Calculated properties

crystal & space group & lab value & functional & remark & result \\
\hline
Mg2Ni3Si & R-3m, No. 166 & - & r2SCAN+rVV10 & - & volume per atom 12.8 Å^3/atom \\
Ba3Ta6Si4O26 & P-62m, No. 189 & - & HSE06 & - & calculated Eg (direct) 4.65 eV \\
CuZn2InSe4 & I-42m & - & the study of doping limits (r2SCAN, against HSE06's band edges) & - & upper limit of the Fermi level under n-type doping, measured down from the CBM 0.17 eV; p-type doping limit above the VBM 0.30 eV \\
MgZr2In3 & Cmmm, No. 65 & - & r2SCAN & - & net magnetization 0.00 μ_B/atom \\
ordered CuBSe0.5S1.5 & C2, No. 5 & - & r2SCAN & - & formation energy -0.37 eV atom⁻¹ \\
SrAg11 & I4_1/amd, No. 141 & - & r2SCAN & - & volume per atom 19.8 Å^3/atom \\
Cs3Bi7Se12 & Cm & - & r2SCAN+rVV10 & - & crystal density 6.41 g/cm³; signed distance to the hull of all other phases (positive above) 3 meV atom⁻¹; E_coh 3.10 eV atom⁻¹ \\
Co5B2P & I4/mcm, No. 140 & - & r2SCAN+rVV10 & - & bulk modulus B0 204 GPa \\
copper germanate & P-1, No. 2 & CuGeO3 (Pmma): volume 11.98 Å³/atom (diffraction) & r2SCAN+U+rVV10 & - & volume per atom 9.8 Å^3/atom \\
Na2AlRhO4 & C2/m, No. 12 & - & r2SCAN & - & crystal density 4.96 g/cm³; signed distance to the hull of all other phases (positive above) 15 meV atom⁻¹; E_coh 4.89 eV atom⁻¹ \\
ordered Mg0.5Hg0.5F2 & Cmc2_1, No. 36 & - & HSE06 & - & calculated Eg (direct) 3.91 eV \\
BaPd3Ag2 & P6/mmm, No. 191 & - & r2SCAN & - & calculated band gap Eg 0.00 eV \\
ordered SrHf0.125Ti0.875O3 & I4mm, No. 107 & - & r2SCAN, harmonic & - & min ω_opt(Γ) (r2SCAN, < 0 if imaginary) -101 cm⁻¹; r2SCAN maximum zone-center phonon frequency without the nonanalytic correction 885 cm⁻¹; minimum r2SCAN phonon frequency at cell-doubling zone-boundary points (negative if imaginary) -98 cm⁻¹; frequency of the most unstable phonon mode from r2SCAN (negative, or 0 if all modes are stable) -101 cm⁻¹; maximum phonon energy ħω_max (r²SCAN) 887 cm⁻¹ \\
Ti2GaGe3 & Amm2, No. 38 & - & RPBE & −0.49 eV on another face & RPBE ΔE_ads(*N) -0.10 eV \\
δ-niobium nitride & - & density 8.47 g/cm³ (cubic, 298 K), cohesive energy 7.405 eV per atom (NaCl type) & r2SCAN+rVV10 & - & crystal density 8.32 g/cm³; E_coh 6.97 eV atom⁻¹; total DOS at the Fermi energy 0.421 per eV per atom \\
BaGa2SiSe6 & P1, No. 1 & - & a fit to the RPA's screening (on r2SCAN's bands) & - & inverse screening length 1.20 Å⁻¹ \\